First-principles data

PBEsol run on ScTaO4 (space group C2/c) finished: volume = 10.9 Å³/atom
MACE-MPA-0 (machine-learned potential) run on tetragonal Sr2ZrTiO6 (space group P4/mmm) finished: volume = 13.5 Å³/atom
PET-OMAD-S (machine-learned potential) run on 14H-SiC finished: volume = 10.3 Å³/atom [experiment: volume = 10.35 Å³/atom (diffraction)]
RPBE run on tetragonal LaIrSi3 (space group I4mm) finished: volume = 18.6 Å³/atom [experiment: volume = 18.04 Å³/atom (diffraction)]
PET-OMAD-S+D3(BJ) (machine-learned potential) run on monoclinic GeSiN2O (space group Cm), uniaxial [010] strain of +1.5% finished: volume = 12.7 Å³/atom
PBE run on In2PSb (space group P3m1) finished: volume = 31.3 Å³/atom
PET-OMat-S+D3(BJ) (machine-learned potential) run on rhombohedral Al2PAs (space group R3m), +2.4% equibiaxial strain in (0001) finished: volume = 22.2 Å³/atom
MACE-MPA-0 (machine-learned potential) run on Ge2ZrSiO6 (space group Amm2) finished: volume = 13.4 Å³/atom
PET-OMat-S (machine-learned potential) run on lonsdaleite-type Sn, -1% equibiaxial strain in (11-20) finished: volume = 36.3 Å³/atom [experiment: unstrained Sn (I41/amd): volume = 27.05 Å³/atom (diffraction)]
MACE-MPA-0 (machine-learned potential) run on AuGaSeTe (space group P4/mmm) finished: volume = 23.6 Å³/atom
r²SCAN run on delafossite AgAlO2 (space group R-3m) finished: volume = 10.4 Å³/atom [experiment: AgAlO2 (P63/mmc): volume = 11.09 Å³/atom (diffraction)]
RPBE run on cubic CsPbCl3 (space group Pm-3m) finished: volume = 40.3 Å³/atom [experiment: volume = 35.22 Å³/atom (diffraction)]
PBE+D3(BJ) run on monoclinic Sn2S3Se (space group Cm), Cm ordering, 33% unlike pairs finished: volume = 23.4 Å³/atom
PBEsol run on trigonal GaAlNSb (space group P3m1) finished: volume = 17.9 Å³/atom
PBEsol run on cubic PdCuCoSn (space group F-43m), pressure: 5 GPa finished: volume = 13.8 Å³/atom
PBE run on Ag5NiSn2 (space group Pm) finished: volume = 18.5 Å³/atom
MACE-MPA-0 (machine-learned potential) run on tetragonal HfZrS4 (space group I-4m2) finished: volume = 23.7 Å³/atom
PBEsol run on rhombohedral LiAgCl2 (space group R-3m), uniaxial [1-100] strain of +0.8% finished: volume = 18.5 Å³/atom
PBEsol run on hexagonal InGa2Sb3 (space group P63mc) finished: volume = 30.5 Å³/atom
PBEsol run on monoclinic Ti3TaSi8 (space group Cm), uniaxial [010] strain of +1.2% finished: volume = 14.2 Å³/atom
PET-OMAD-S (machine-learned potential) run on W5Si3 (space group I4/mcm), -1% uniaxial strain along [001] finished: volume = 14.1 Å³/atom
r²SCAN run on hexagonal Ti3C2Si (space group P63/mmc) finished: volume = 12.0 Å³/atom [experiment: volume = 12.06 Å³/atom (diffraction)]
PBEsol run on Ti3V2CN4 (space group R3m), at 12 GPa finished: volume = 8.7 Å³/atom
rigid-ion Morse (force field) run on tetragonal GeSiO4 (space group I41md) finished: volume = 8.9 Å³/atom
LDA run on ceria (CeO2) (space group Fm-3m) finished: volume = 12.9 Å³/atom [experiment: volume = 13.19 Å³/atom (295 K, diffraction)]
CHGNet 0.3.0 (machine-learned potential) run on cubic LiAg3Cl4 (space group P-43m), -3% equibiaxial strain in (001) finished: volume = 25.9 Å³/atom
r²SCAN run on trigonal InGaN2 (space group P3m1) finished: volume = 13.5 Å³/atom
r²SCAN run on cubic In2Ge2O7 (space group Fd-3m) finished: volume = 10.5 Å³/atom [experiment: In2Ge2O7 (C2/m): volume = 12.73 Å³/atom (300 K, diffraction)]
PET-MAD-S 1.6 (machine-learned potential) run on Hf2Mo2C3 (space group R3m), +3% biaxial strain in the (11-20) plane finished: volume = 13.0 Å³/atom
PBEsol run on trigonal Te (space group P3121) finished: volume = 32.0 Å³/atom [experiment: volume = 33.77 Å³/atom (diffraction)]
PW91 run on zinc-blende AlP (space group F-43m) finished: volume = 20.8 Å³/atom
PET-MAD-S 1.6 (machine-learned potential) run on tetragonal Sr2TiNbO6 (space group P4/mmm), uniaxial [001] strain of +2.4% finished: volume = 12.8 Å³/atom